At the rev-vdW-DF2 level, ICl2F (P6122) shows a formation energy per atom of -0.67 eV per atom.

At the r2SCAN meta-GGA level, YbB2C2 (#127) shows a theoretical E_g of 0.00 eV.

At the r2SCAN meta-GGA level, Li2NiAl3 (#164) shows a net magnetic moment μ of 0.00 μB per atom.

At the r2SCAN meta-GGA level, LiAgI2 (#122) shows a theoretical smallest direct gap of 3.09 eV.

According to r2SCAN meta-GGA, Y3Cu3Sb4 (I-43d) has a density ρ of 7.16 g/cm^3, a signed distance to the hull of all other phases (positive above) of 8 meV per atom and an atomisation energy per atom of 4.25 eV per atom.

At the a calculation of effective masses (r2SCAN on HSE06's structure, without spin-orbit coupling) level, BaCN2 (I4/mcm) shows a hole effective mass in the lightest direction of 0.74 m0, a hole effective mass in the heaviest direction of 5.59 m0, a separation ΔE between the top valence band and the next lower band at the hole band edge of 0.51 eV, a minimum CB to CB+1 separation ΔE_min around the CBM of 2.21 eV and a minimum energy spacing between the highest and second-highest valence bands near the band edge of 0.29 eV.

At the r2SCAN meta-GGA level, chalcopyrite LiInS2 (I-42d) shows a thermal pressure coefficient at 300 K (r2SCAN) of 1.19 MPa/K and a coefficient of linear thermal expansion α along the lowest-expansion axis (300 K, r²SCAN) of 2.3 10⁻⁶/K.

At the the Bethe-Salpeter equation (on r2SCAN's bands) level, CsCuF6 (#148) shows an E_b^BSE (lowest singlet exciton) of 3.064 eV, a splitting between the lowest singlet and the lowest bright exciton of 1340 meV, a total oscillator strength of the lowest bright exciton of 0.17 per nm³ and a ΔE_ST of 494.8 meV.

At the r2SCAN, of the electrons alone level, BaC4O4 (#12) shows a birefringence magnitude of 0.412 and a refractive index of 1.772.

At the r2SCAN meta-GGA level, Ca5Ag2Cd (I4/mcm) shows a density ρ of 3.61 g/cm^3, a signed distance to the hull of all other phases (positive above) of -7 meV per atom, an atomisation energy per atom of 2.44 eV per atom and a DOS at E_F of 0.67 per eV per atom.

At the DD-r2SCANH level, Li2CN2 (#139) shows a theoretical E_g of 6.65 eV.

At the r2SCAN meta-GGA level, CeNiSi2 (#63) shows an atomic volume of 16.9 A^3/atom.

At the r2SCAN meta-GGA level, Li6Zr4S11 (#2) (remark: without LO-TO splitting) shows a highest optical phonon frequency at Γ of 399 cm-1.

According to r2SCAN+U, Li5Cu3Co2O10 (C2/m) has a formation energy per atom of -1.43 eV per atom.

According to r2SCAN meta-GGA, MgPt2Ga (#225) has an integrated solar absorptance A_sol of an optically flat surface of 30 %, a quasi-static Q_LSPR (−ε_1/ε_2) at 800 nm of 1.94, a reflectance at 800 nm of 81 %, a daylight transmittance at a film thickness of 10 nm of 46 % and a 800 nm reflectivity contrast between light polarizations of 0 points.

According to r2SCAN meta-GGA, CaNi4Si (P-6m2) has a formation energy per atom of -0.34 eV per atom.

At the r2SCAN, from the optical spectrum level, Li13Sn5 (P-3m1) shows a plasma frequency of the Drude term of 3.95 eV.

In experiments on Li2AuGe (F-43m), the volume is 14.68 Å³/atom (diffraction). According to r2SCAN meta-GGA, Li2AuGe (F-43m) has an atomic volume of 14.7 A^3/atom.

Experiment gives YPt (phase not stated) a formation enthalpy of -208 kJ/mol (298 K, high temperature calorimetry). At the r2SCAN meta-GGA level, YPt (#221) shows a formation energy per atom of -1.29 eV per atom.

At the r2SCAN+rVV10 level, Mo2PoSe4 (#164) shows a formation energy per atom of -0.60 eV per atom.

At the the Bethe-Salpeter equation (on r2SCAN's bands) level, Ba3GeSi2O9 (#15) (gap: G0W0) shows an E_b^BSE (lowest singlet exciton) of 0.792 eV, a splitting between the lowest singlet and the lowest bright exciton of 313 meV, an E(first non-dark singlet) − E(S_1) of 0.000 meV, a total oscillator strength of the lowest bright exciton of 0.92 per nm³, a lowest bright exciton oscillator strength for optimally polarised light of 2.7 per nm³ and a ΔE_ST of 390.2 meV.

At the r2SCAN with independent particles and G0W0's gap level, BaSn4Ta4O15 (Cm) (gap: G0W0, wavelength: 285, thickness: 500) shows a spread in the absorption edge across light polarizations of 0.08 eV, an absorption coefficient at 285 nm of 5.92 per μm, a high-frequency dielectric constant ε_∞ in the independent-particle approximation of 4.61 and a ν_d of 21.8.

According to r2SCAN meta-GGA, Ca6HgSI6Br6 (#148) has a density ρ of 4.06 g/cm^3, a signed distance to the hull of all other phases (positive above) of 55 meV per atom and an atomisation energy per atom of 3.42 eV per atom.

At the r2SCAN meta-GGA level, Mn2SeS (Pmmn) shows a site magnetic moment (max.) of 4.25 μ_B, a magnetisation μ_0M of 0.00 T and a ferromagnetic stabilization energy relative to the lowest competing magnetic order of -199 meV per magnetic atom.